{"compound": "Mg6TiO8", "space_group": "Fm-3m", "system": "Ga substituting for Mg, 1 in 24", "method": "r2SCAN+rVV10", "theoretical largest spacing between adjacent energy levels near the Fermi level [eV]": 3.884, "theoretical highest occupied to lowest unoccupied eigenvalue gap [eV]": 0.000}
{"compound": "Ga7Te10 (gallium telluride)", "space_group": "R32, #155", "system": "point defect Ag_Te (site 2 of 5), 1 in 20", "method": "DFT-r2SCAN", "theoretical largest spacing between adjacent energy levels near the Fermi level [eV]": 0.913, "theoretical highest occupied to lowest unoccupied eigenvalue gap [eV]": 0.000}
{"compound": "ScBiFe2O6 (scandium bismuth iron oxide)", "space_group": "Amm2, #38", "system": "point defect Sc_Fe[0], 30-atom cell", "method": "DSH", "remark": "not the ground state", "theoretical largest spacing between adjacent energy levels near the Fermi level [eV]": 4.396, "theoretical highest occupied to lowest unoccupied eigenvalue gap [eV]": 4.396, "total spin moment per cell [μ_B]": 25, "maximum site-projected spin moment [μ_B]": 4.208}
{"compound": "CsCuS (cesium copper sulfide)", "space_group": "Cmcm, #63", "system": "point defect Se_S, 1 in 12", "method": "DFT-PBEsol", "theoretical largest spacing between adjacent energy levels near the Fermi level [eV]": 1.461, "theoretical highest occupied to lowest unoccupied eigenvalue gap [eV]": 1.461}
{"compound": "W6PCl17", "space_group": "Imm2, #44", "method": "DFT-HSE06", "remark": "doubtful: a missing or small moment may come from starting with too little spin, or none", "theoretical largest spacing between adjacent energy levels near the Fermi level [eV]": 0.477, "theoretical highest occupied to lowest unoccupied eigenvalue gap [eV]": 0.322}
{"compound": "NaLiZnO2 (sodium lithium zinc oxide)", "space_group": "P3m1, #156", "method": "CAM-B3LYP", "theoretical largest spacing between adjacent energy levels near the Fermi level [eV]": 6.618, "theoretical highest occupied to lowest unoccupied eigenvalue gap [eV]": 6.618}
{"compound": "Ra2CuInO4 (radium copper indium oxide)", "space_group": "P4/mmm, #123", "system": "point defect Ga_In, 1 in 4", "method": "DFT-HSE06", "theoretical largest spacing between adjacent energy levels near the Fermi level [eV]": 2.683, "theoretical highest occupied to lowest unoccupied eigenvalue gap [eV]": 2.683}
{"compound": "CuBS2", "space_group": "I-42d, #122", "system": "point defect Br_S, 1 in 16", "method": "sX-LDA", "remark": "doubtful: a hybrid seldom loses a moment, so this one has probably kept a false state from its start", "theoretical largest spacing between adjacent energy levels near the Fermi level [eV]": 1.728, "theoretical highest occupied to lowest unoccupied eigenvalue gap [eV]": 0.000, "total spin moment per cell [μ_B]": 0.000, "maximum site-projected spin moment [μ_B]": 0.000, "expt.": "undoped CuBS2 (I-42d): band gap = 3.61 eV (powder, UV-Vis diffuse reflectance)"}